Calculated properties

With HSEsol, we obtain for a (100) film of YPdAs (about 14 Å thick (on the ordered crystal's own axes)) a theoretical band gap of 0.0 eV.

Calculations on orthorhombic MnPt₄CoNi₃ (Imm2, no. 44) with DFT-r2SCAN yield a mean distance from Co to its 12 nearest neighbours of 2.631 Å.

With HSE12s, we obtain for triclinic InAlSe₂ (P1̄, no. 2) a theoretical band gap of 0.8 eV.

Calculations on Ir substituting for Pb in galena (PbS) (Fm-3m) (6.25% Ir) with B3PW91 yield a theoretical widest gap near the Fermi level of 0.303 eV and a theoretical gap between filled and empty levels of 0.000 eV. When undoped PbS (cubic, Fm-3m) is measured, the band gap is 0.41 eV (298 K).

Calculations on the monoclinic CaMgAuAl(001) surface (C2/m, no. 12) (7.6 Å film) with DFT-PBEsol yield a density of states within about 0.2 eV of the Fermi level of 0.445 states/eV per atom.

With DFT-HSE06, we obtain for Ir substituting for Pt (Ir_Pt) (site 2 of 3) in tetragonal Fe₂Pt₅Ni₃ (P4/mmm, no. 123) (20% Ir) a density of states within about 0.4 eV of the Fermi level of 0.446 states/eV per atom, a spin polarisation near the Fermi level of -41.80 %, a net spin moment of the cell of 12.41 μB and a largest spin moment on one atom of 3.538 μB.

Calculations on a sheet of monoclinic W₂MoS₆ (Cm, no. 8) (2 layers) with r2SCAN+D3(BJ) yield a mean distance to the nearest neighbour of 2.403 Å, a height between the outermost atoms of 9.315 Å and a mean spacing of the layers of 6.199 Å.

Calculations on orthorhombic Mg₂PN₃ (Cmc2₁, no. 36) with DFT-HSE06 yield a lattice constant a of 9.701 Å, a lattice constant b of 5.641 Å and a lattice constant c of 4.693 Å. As measured, it has a = 9.705 Å (powder X-ray diffraction, on the paper's own axes).

With GAM, we obtain for the (100) surface of WP2 (Cmc21) (9.5 Å film) (remark: doubtful: it includes the strain energy of another functional's geometry) a surface energy of 2.3 J/m2.

Calculations on Y3Ru3Zn8 (C2/m) with DFT-PBEsol yield a density of states within about 0.4 eV of the Fermi level of 0.604 states/eV per atom.

With DFT-r2SCAN, we obtain for the (0001) surface of CrRu3 (P63/mmc) (10.6 Å film) (remark: doubtful: the cells may be in different spin or electronic states, so their differences needn't come from the stated change) a work function of 4.7 eV.

Calculations on Pt4Cd3Al (Fmmm) with DFT-r2SCAN yield a density of states within about 0.4 eV of the Fermi level of 0.243 states/eV per atom.

Calculations on the hexagonal Hf₂Zr₇(101̄0) surface (P6̄2m, no. 189) (22.4 Å film) with DFT-PBEsol yield a surface energy of 1.8 J/m2.

Calculations on monoclinic Ba₂Cu₃AuP₈ (C2, no. 5) with MACE-MPA-0 (machine-learned potential) yield a formation energy of -0.3 eV/atom.

Calculations on the neutral In vacancy (V_In) in tetragonal In₂TeS₄ (I4/m, no. 87) (28-atom cell) with DFT-HSE06 yield a theoretical widest gap near the Fermi level of 1.337 eV, a theoretical gap between filled and empty levels of 0.235 eV, a net spin moment of the cell of 3 μB and a largest spin moment on one atom of 0.321 μB.

Calculations on Bi substituting for Si (Bi_Si) in Heusler-type Mn₃Si (25% Bi) with v2-sregTM (remark: doubtful: the cells may be in different spin or electronic states, so their differences needn't come from the stated change) yield a density of states within about 0.4 eV of the Fermi level of 1.015 states/eV per atom, a spin polarisation near the Fermi level of 5.91 %, a net spin moment of the cell of 26.79 μB and a largest spin moment on one atom of 2.786 μB.

Calculations on the tetragonal Ba₂InO₄(001) surface (I4/mmm, no. 139) (13.2 Å film) with DFT-r2SCAN yield a surface energy of 0.6 J/m2.

Calculations on Sr4RuFe3O12 (P4/mmm) with DFT-r2SCAN (remark: doubtful) yield a density of states within about 0.4 eV of the Fermi level of 0.152 states/eV per atom.

With SOGGA, we obtain for neutral Al on the Sb site (Al_Sb) (site 3 of 3) in tetragonal InAl₄Sb₅ (I4̄m2, no. 119) (30-atom cell, from the pure elements) (remark: doubtful: it includes the strain energy of another functional's geometry) a formation energy of 2.7 eV.

Calculations on tetragonal SrCa₂Zn₃ (P4/mmm, no. 123) with DFT-HSE06 yield a theoretical band gap of 0.0 eV.

Calculations on tetragonal LiSr₄Ta₂NbO₁₂ (I4/mmm, no. 139) with DFT-HSE06 yield a formation energy of -3.0 eV/atom.

Calculations on the tetragonal HfGeO₄(101) surface (I4₁/a, no. 88) (13.2 Å film) with DFT-HSE06 yield a theoretical smallest direct gap of 5.217 eV.

With BLYP, we obtain for a neutral B vacancy (site 1 of 2) in GaAlB2P4 (Cm) (32-atom cell) (remark: doubtful) a net spin moment of the cell of 0.492 μB and a largest spin moment on one atom of 0.295 μB.

Calculations on the neutral Na vacancy (V_Na) in tetragonal CsNaMg₂Sb₂ (P4mm, no. 99) (24-atom cell) with DFT-HSE06 yield a theoretical widest gap near the Fermi level of 1.399 eV and a theoretical gap between filled and empty levels of 0.000 eV.

With DFT-r2SCAN, we obtain for Cd substituting for Ta (Cd_Ta) in monoclinic LaTaO₄ (1 in 4) (remark: doubtful) a theoretical widest gap near the Fermi level of 3.010 eV.

Calculations on the neutral Mg vacancy (V_Mg) in tetragonal Mg₂PdGa₈ (P4/mmm, no. 123) (33-atom cell) with DFT-PBEsol yield a density of states within about 0.4 eV of the Fermi level of 0.357 states/eV per atom.

Calculations on the (10-10) surface of Hf2AsP (R-3m) (5.3 Å film) with DFT-PBEsol yield a surface energy of 2.0 J/m2.

With r2SCAN+SOC, we obtain for the tetragonal Ca₄SnP(101) surface (P4/mmm, no. 123) (12.3 Å film) (remark: doubtful: it includes the strain energy of another functional's geometry) a surface energy of 0.5 J/m2.

Calculations on a (110) film of LaYAgCu (about 8 Å thick, with Cd for the outermost Ag) with DFT (LDA) (remark: doubtful) yield a density of states within about 0.2 eV of the Fermi level of 1.058 states/eV per atom.

Calculations on the orthorhombic Ag₃CuIn(100) surface (Pnma, no. 62) (10.5 Å film) with DFT-PBEsol yield a density of states within about 0.2 eV of the Fermi level of 0.318 states/eV per atom.

Calculations on trigonal BaAlSnH (P3m1, no. 156) with DFT-r2SCAN yield a hole mass (harmonic mean over directions) of 0.219 m_e.

Calculations on Rh substituting for Nb (Rh_Nb) in C15 NbCo₂ (Fd3̄m, no. 227) (1 in 8) with DFT-PBEsol yield a substitution energy of -0.2 eV.